Calculated properties

## tetragonal AlBiTeCl₄ (I4̄)
DFT-r2SCAN results
volume: 31.9 Å³ per atom
experiment: volume 30.81 Å³/atom (diffraction)

## monoclinic Rb₂W₂O₇ (rubidium ditungstate) (P2₁/c)
HSE06, on the structure from r2SCAN results
electronic permittivity in HSE06: 3.56

## monoclinic Ti₁₁O₁₄ (C2/m)
DFT-r2SCAN results
remark: the magnetic order is undecided
largest atomic moment: 0.54 μB
magnetisation: 0.00 T
size of the spin polarisation at Fermi level: 0.00 %

## Na7Cd5 (C2/m)
r2SCAN+rVV10 results
density: 3.73 g/cm³
energy above competing phases: 35 meV/atom
cohesive energy: 1.25 eV/atom
states at Fermi level: 0.40 per eV per atom

## rhombohedral AlInAs₂ (R3m)
G0W0 from r2SCAN (with r2SCAN's spin-orbit coupling added) results
calculated least direct gap by G0W0 with spin-orbit coupling: 1.39 eV
calculated excess of the least direct gap over the band gap by G0W0 with spin-orbit coupling: 0.00 eV

## monoclinic Ge₂TeS₂ (Cc)
r2SCAN+rVV10 results
lowest optical vibration at Γ: 40 cm⁻¹
highest vibration at Γ, with the longitudinal shift: 417 cm⁻¹
mean frequency of the polar vibrations: 143 cm⁻¹

## trigonal AlYTeO₆ (P3̄1c)
DFT-r2SCAN results
lattice thermal conductivity along a at 300 K by the Boltzmann equation in r2SCAN: 12.63 W/(m K)
lattice thermal conductivity along b at 300 K by the Boltzmann equation in r2SCAN: 12.63 W/(m K)
lattice thermal conductivity along c at 300 K by the Boltzmann equation in r2SCAN: 9.92 W/(m K)
free path beyond which half of the heat is carried at 300 K by the Boltzmann equation in r2SCAN: 46.0 nm
mean lattice thermal conductivity with one isotope of each element at 300 K by the Boltzmann equation in r2SCAN: 11.83 W/(m K)
share of the heat-carrying phonons' scattering that is by four-phonon collisions at 300 K by the Boltzmann equation in r2SCAN: 2.2 %

## cubic Ga₄Mn (Im3̄m)
r2SCAN+DMFT at 600 K with a fixed double counting results
remark: with mostly assumed scattering
paramagnet's electronic thermal conductivity at 600 K by DMFT: 19.0 W/(m K)

## monoclinic Rh₃YAs₂ (C2/m)
Meep, on r2SCAN results
wire-grid extinction ratio at 193 nm: 25.0 dB
wire-grid transmittance at 193 nm: 28 %

## rhombohedral Ca₃Al₂O₆ (C3A) (R3)
PBE0 results
net moment: 0.00 μB per atom

## W4Mo (I4/m)
r2SCAN, from the optical spectrum results
plasma energy of the free electrons: 7.34 eV

## rhombohedral Al₂S₃ (aluminium sulphide) (R3̄c)
DFT-r2SCAN results
bulk modulus: 106 GPa

## Na4GaAl2Si3O12Br (Cc)
DFT-r2SCAN results
shear modulus: 28 GPa
Young's modulus: 74 GPa

## cubic RhSbTe (P2₁3)
DFT-HSE06 results
calculated band gap: 0.75 eV

## monoclinic AlGeO₃ (C2/m)
DFT-r2SCAN results
energy of formation: -2.47 eV per atom

## tetragonal Y₄As₃S (I4/mmm)
phonons alone in r2SCAN, at 300 K results
mean free path of electrons at 300 K in r2SCAN: 15.1 nm

## orthorhombic ZnPt₂Ca₂ (Immm)
r2SCAN+rVV10 results
net moment: 0.00 μB per atom

## MgHfO3 (R3c)
DFT-HSE06 results
calculated least direct gap: 6.93 eV
density: 7.32 g/cm³
energy above competing phases: 29 meV/atom

## orthorhombic Cu₄Te₅S (Pmmn)
DFT-r2SCAN results
density: 6.57 g/cm³
energy above competing phases: 96 meV/atom
cohesive energy: 3.01 eV/atom
states at Fermi level: 0.56 per eV per atom

## Mg2ZnSe2S (Cmc21)
r2SCAN's bands fitted to HSE06's (with spin-orbit coupling) results
band gap of the bands used, in HSE06 with spin-orbit coupling: 3.50 eV

## tetragonal Nb₄N₅ (I4/m)
DFT-r2SCAN results
energy of formation: -1.23 eV per atom

## orthorhombic Al₄Y₃ (Immm)
DFT-r2SCAN results
volume: 23.1 Å³ per atom

## rhombohedral AlFe₃Mn₄ (R3̄m)
DFT-r2SCAN results
energy of formation: 0.05 eV per atom

## rhombohedral GaSc₃O₆ (R3̄), bands: hse06, direction: fastest, kelvin: 300, field: 300, length: 50, deformation: 0.5
ensemble Monte Carlo (on r2SCAN's valleys corrected by HSE06, with an input set by hand) results
remark: with an input chosen by hand, with couplings borrowed from higher states, still rising where the simulation ends
maximum drift velocity of electrons: 0.47 10⁷ cm/s

## tetragonal CrTaO₄ (chromium(III) tantalate) (I4₁md)
DFT-r2SCAN results
density: 7.56 g/cm³
energy above competing phases: -18 meV/atom
cohesive energy: 6.61 eV/atom

## MAX-phase GaTi₂N
r2SCAN+rVV10 results
net moment: 0.00 μB per atom

## tetragonal AuCo₂Tm₅ (I4/mcm), (0 0 1) surface
DFT-r2SCAN results
work function: 3.46 eV

## HfGeSe (P4/nmm)
DFT-r2SCAN results
net moment: 0.00 μB per atom

## monoclinic UFeGe (P21/m)
DFT-r2SCAN results
ratio of the second-greatest to the greatest of the three principal plasma energies: 0.79
share of sunlight that a flat surface absorbs: 46 %
transmittance of daylight through a film 10 nm thick: 21 %
plasmonic quality −ε1/ε2 at 633 nm: 0.00
reflectance at 633 nm: 52 %
contrast of the reflectance between polarisations at 633 nm: 4 points

## rhombohedral Ru₃FeCe₂ (R3̄m)
r2SCAN+DMFT at 600 K with a fixed double counting and no 4f levels on trivalent Ce, paramagnetic, from the conductivity under 0.5 eV results
plasma energy of the conductivity under 0.5 eV by DMFT: 5.19 eV

## Li5InS4 (P21/m), temperature: 300
Boltzmann equation in r2SCAN+rVV10 results
mean width of the phonons, as a share of their frequency, at 300 K by the Boltzmann equation in r2SCAN: 27.94 %

## Cu2MnS3 (Fdd2)
DFT-r2SCAN results
shear modulus: 19 GPa
Young's modulus: 52 GPa